Computed values

Formula & Space group & System & Method & Volume [Å³/atom] & measured \\
\hline
B2 W3 & P4/mbm, #127 & - & r²SCAN & 11 & - \\
Ca7 Ge1 O48 Ru16 & Cm, #8 & - & r²SCAN & 13 & - \\
In1 Pt2 U2 & P4$_{2}$/mnm, #136 & nonmagnetic calculation & r²SCAN & 21 & - \\
C1 N4 Zr2 & P$\bar{3}$m1, #164 & - & r²SCAN+rVV10 & 12 & - \\
Li1 O3 Sc2 & Immm, #71 & - & r²SCAN+rVV10 & 10 & - \\
Bi1 O3 Rb1 & R$\bar{3}$, #148 & - & r²SCAN & 18 & - \\
stannite Cu$_{2}$CdSiTe$_{4}$ & I$\bar{4}$2m, #121 & - & optB86b-vdW & 28 & - \\
Li2 Pt1 Sn2 & I4$_{1}$/amd, #141 & - & r²SCAN+rVV10 & 19 & - \\
In1 Te2 & P$\bar{3}$m1, #164 & - & r²SCAN & 31 & - \\
Co1 Fe2 Sn3 & Cmmm, #65 & - & r²SCAN & 18 & - \\
HfTaSe & P4/nmm & - & r²SCAN+rVV10 & 20 & - \\
Ag3 Na1 Te4 Ti1 & P$\bar{4}$3m, #215 & - & r²SCAN+rVV10 & 31 & - \\
Ag1 Sc1 Sn1 & Ima2, #46 & - & r²SCAN+rVV10 & 21 & volume = 20.96 Å³/atom (293 K, diffraction) \\
chalcopyrite-type CuPN$_{2}$ & - & - & r²SCAN & 10 & - \\
Ca4 Se3 & Pm$\bar{3}$m, #221 & - & optB86b-vdW & 29 & - \\
Ca1 Ir1 Ni1 & Imma, #74 & - & r²SCAN & 16 & - \\
Ca3 N4 Na1 V1 & P$\bar{1}$, #2 & - & r²SCAN & 15 & - \\
Al1 In31 N32 & Pm$\bar{3}$m, #221 & - & r²SCANh & 12 & - \\
brownmillerite-type Ca$_{2}$Al$_{2}$O$_{5}$ & - & - & r²SCAN & 11 & - \\
La6 Pd13 Zn4 & Im$\bar{3}$m, #229 & - & r²SCAN & 20 & - \\
Ir1 P1 Te1 & Pbca, #61 & - & r²SCAN & 19 & - \\
Sn1 Te2 Y3 & C2/c, #15 & - & r²SCAN+rVV10 & 29 & - \\
La2Rh4Ga3 & Cmce & - & r²SCAN & 18 & - \\
N3 Nb2 & Pnma, #62 & - & r²SCAN & 10 & - \\
Al1 Ce1 Cu1 & P$\bar{6}$2m, #189 & - & r²SCAN & 20 & - \\
ahrensite (Fe$_{2}$SiO$_{4}$) & - & - & r²SCAN+U & 10 & volume = 9.98 Å³/atom (296 K, diffraction) \\
Hf12Zr24C36N & P2/m & no spin & r²SCAN & 13 & - \\
K3GaV2O8 & P-3m1 & - & r²SCAN+rVV10 & 14 & - \\
Cs3 I9 Sb2 & P$\bar{3}$m1, #164 & - & r²SCAN+rVV10 & 45 & volume = 46.04 Å³/atom (diffraction) \\
Ir1 Zn1 Zr2 & Fm$\bar{3}$m, #225 & - & r²SCAN & 18 & - \\
Al1 Au1 La1 & Pnma, #62 & - & r²SCAN & 23 & - \\
Rh1 Sb1 Sc1 & Pnma, #62 & - & GGA-PBEsol & 19 & - \\